{"compound": "AgInSO5", "space_group": "C2/c", "method": "r2SCAN+D3(BJ)-ATM", "mean electronic relative permittivity": 3.291, "long-wavelength refractive index (mean over directions)": 1.814}
{"compound": "silica (SiO2)", "space_group": "I-4", "method": "r2SCAN+D3(BJ)", "mean electronic relative permittivity": 2.088, "long-wavelength refractive index (mean over directions)": 1.445, "birefringence (extraordinary less ordinary index)": 0.002, "expt.": "SiO2 (amorphous): refractive index 1.46 (glass); SiO2 (phase not stated): electronic permittivity 2.3 (square of refractive index); SiO2 (quartz, P3121): size of the birefringence 0.009 (approximate value)"}
{"compound": "KLi2Sb", "space_group": "R-3m", "method": "DFT (PBEsol)", "remark": "doubtful", "mean electronic relative permittivity": 7.008, "mean lattice thermal conductivity at 300 K [W/(m K)]": 1.584, "lattice thermal conductivity across the c axis at 300 K [W/(m K)]": 2.069, "lattice thermal conductivity along the c axis at 300 K [W/(m K)]": 0.616, "mean lattice thermal conductivity at 300 K with a single isotope of each element [W/(m K)]": 1.622, "long-wavelength refractive index (mean over directions)": 2.647}
{"compound": "ScTlSSe", "space_group": "P-6m2", "method": "DFT (PBEsol)", "remark": "doubtful", "mean electronic relative permittivity": 10.11, "long-wavelength refractive index (mean over directions)": 3.179}
{"compound": "LuNbS3O", "space_group": "C2", "method": "DFT (PBEsol)", "remark": "doubtful", "mean electronic relative permittivity": 10.49, "long-wavelength refractive index (mean over directions)": 3.239}
{"compound": "Ba4Se3Te", "space_group": "Pmmm", "method": "DFT (PBEsol)", "mean electronic relative permittivity": 5.716, "long-wavelength refractive index (mean over directions)": 2.391}
{"compound": "Ba2CaSnSeS3", "space_group": "Pm", "method": "DFT (r2SCAN)", "mean electronic relative permittivity": 6.058, "long-wavelength refractive index (mean over directions)": 2.461}
{"compound": "half-Heusler YNiSb", "system": "-1.2% (001) biaxial strain", "method": "DFT (PBEsol)", "remark": "doubtful", "mean electronic relative permittivity": 18.11, "mean lattice thermal conductivity at 300 K [W/(m K)]": 10.54, "lattice thermal conductivity across the c axis at 300 K [W/(m K)]": 10.85, "lattice thermal conductivity along the c axis at 300 K [W/(m K)]": 9.919, "mean lattice thermal conductivity at 300 K with a single isotope of each element [W/(m K)]": 10.83, "long-wavelength refractive index (mean over directions)": 4.256, "expt.": "unstrained YNiSb (F-43m): thermal conductivity 2.3 W/(m K) (300 K, lattice part)"}
{"compound": "BeZn2CdSeTe3", "space_group": "Pm", "system": "at 8 GPa", "method": "DFT (PBEsol)", "remark": "doubtful", "mean electronic relative permittivity": 8.323, "long-wavelength refractive index (mean over directions)": 2.885}
{"compound": "ordered SrS0.2Se0.8", "space_group": "I4/mmm", "method": "AK13", "mean electronic relative permittivity": 4.070, "long-wavelength refractive index (mean over directions)": 2.018, "birefringence (extraordinary less ordinary index)": -0.001}
{"compound": "ordered Ga0.5Al0.5P", "space_group": "C2/m", "system": "at 0.5 GPa", "method": "DFT (r2SCAN)", "remark": "doubtful", "mean electronic relative permittivity": 10.29, "long-wavelength refractive index (mean over directions)": 3.208}
{"compound": "magnesium metastannate (MgSnO3)", "space_group": "Cmcm", "method": "DFT (r2SCAN)", "mean electronic relative permittivity": 3.800, "long-wavelength refractive index (mean over directions)": 1.950}